Calculated properties

- rhombohedral bismuth monotelluride (BiTe) in R-3m, +0.5% (0001) biaxial strain: MACE-MPA-0 (machine-learned potential) (remark: doubtful: it relaxed to a cell whose proportions differ from the given one's by over 8%) V/N 34.3 Å³ per atom [experiment: unstrained BiTe (P-3m1): volume 33.89 Å³/atom (diffraction)]
- rhombohedral cadmium metastannate (CdSnO3) in R32, +2% (11-20) biaxial strain: PBE+D3 V/N 13.7 Å³ per atom
- CsCl-type RuZr, at 4 GPa: WC V/N 16.6 Å³ per atom [experiment: RuZr (Pm-3m) at ambient pressure: volume 17.21 Å³/atom (diffraction)]
- Cd2MgSe3 in P3m1: r²SCAN+D3(BJ) V/N 27.5 Å³ per atom
- tetragonal TaNbC2 in P4/mmm: DFT (PBEsol) V/N 11.0 Å³ per atom
- cubic sodium tetrathiophosphate: PET-MAD-S 1.6+D3(BJ) (machine-learned potential) V/N 20.4 Å³ per atom [experiment: Na3PS4 (P-421c): volume 21.44 Å³/atom (300 K, diffraction)]
- monoclinic Pb4C3Ge in Cm: optB88-vdW V/N 21.6 Å³ per atom
- tetragonal FeCuBaYO5 in P4mm: CHGNet 0.3.0 (machine-learned potential) V/N 13.7 Å³ per atom
- cubic iridium monosilicide (IrSi) in P2_13: DFT (PBE) V/N 13.6 Å³ per atom [experiment: IrSi (Pnma): volume 13.99 Å³/atom (diffraction)]
- 21R-carborundum, +1.6% (0001) biaxial strain: DFT (PBEsol) V/N 10.7 Å³ per atom [experiment: unstrained SiC (P3m1): volume 10.34 Å³/atom (diffraction)]
- cubic Al2Ti in Fm-3m: EAM (force field) V/N 21.3 Å³ per atom [experiment: Al2Ti (Cmmm): volume 16.09 Å³/atom (diffraction)]
- orthorhombic thorium(IV) selenide (ThSe2) in Pnma: r2SCAN meta-GGA V/N 25.8 Å³ per atom [experiment: volume 25.41 Å³/atom (diffraction)]
- LiTaO3 in R-3c, -2.25% uniaxial strain along [1-100]: DFT (PBEsol) V/N 10.5 Å³ per atom [experiment: unstrained LiTaO3 (R3c): volume 10.57 Å³/atom (293 K, diffraction)]
- tetragonal In2PAs in P-4m2: DFT (PBEsol) V/N 26.6 Å³ per atom
- triclinic AlGaInSb3 in P1, Cm ordering: DFT (PBEsol) V/N 30.7 Å³ per atom
- monoclinic BiSbTe3 in Cc: DFT (PBE) V/N 35.7 Å³ per atom
- ellisite (Tl3AsS3): r2SCAN meta-GGA V/N 27.6 Å³ per atom [experiment: volume 26.41 Å³/atom (diffraction)]
- tetragonal Zn5V4 in I4/mmm: DFT (PBEsol) V/N 13.4 Å³ per atom [experiment: volume 14.22 Å³/atom (diffraction)]
- rhombohedral NiPt in R-3m: CHGNet 0.3.0 (machine-learned potential) V/N 13.5 Å³ per atom
- trigonal Zn4S3Se in P3m1: DFT (PBE) V/N 20.9 Å³ per atom
- cubic NiVSi in F-43m: r2SCAN meta-GGA V/N 13.6 Å³ per atom
- nickel (Ni), starting from cubic close packing: r2SCAN meta-GGA V/N 10.5 Å³ per atom [experiment: volume 10.94 Å³/atom (diffraction)]
- orthorhombic Zr2NbAlH6 in Amm2, at 1.5 GPa: rVV10 V/N 10.2 Å³ per atom
- monoclinic WTa3Hf2C6 in Cm: SevenNet-0 (machine-learned potential) V/N 11.5 Å³ per atom
- zinc-blende BP in F-43m: CHGNet 0.3.0 (machine-learned potential) V/N 11.7 Å³ per atom [experiment: volume 11.68 Å³/atom (diffraction)]
- trigonal Ge2SbGaSe5 in P3m1: DFT-LDA V/N 21.9 Å³ per atom
- trigonal Bi3AlGa2 in P-3m1: DFT (PBEsol) V/N 24.9 Å³ per atom
- cubic NbAlPbLaO6 in F-43m: r2SCAN meta-GGA V/N 12.1 Å³ per atom
- monoclinic NiCo2PdO4 in P2/m: CHGNet 0.3.0 (machine-learned potential) V/N 10.5 Å³ per atom
- beta-quartz silicon(IV) oxide, +2% (10-10) biaxial strain: non-SCC DFTB (tight binding) V/N 13.2 Å³ per atom [experiment: unstrained SiO2 (P6222): volume 13.23 Å³/atom (diffraction)]
- cubic BiFeSrPbO6 in F-43m: DFT (PBEsol) (remark: not the ground state) V/N 13.4 Å³ per atom
- orthorhombic BiIrS in Pmn2_1: PET-MAD-S 1.6 (machine-learned potential) V/N 20.6 Å³ per atom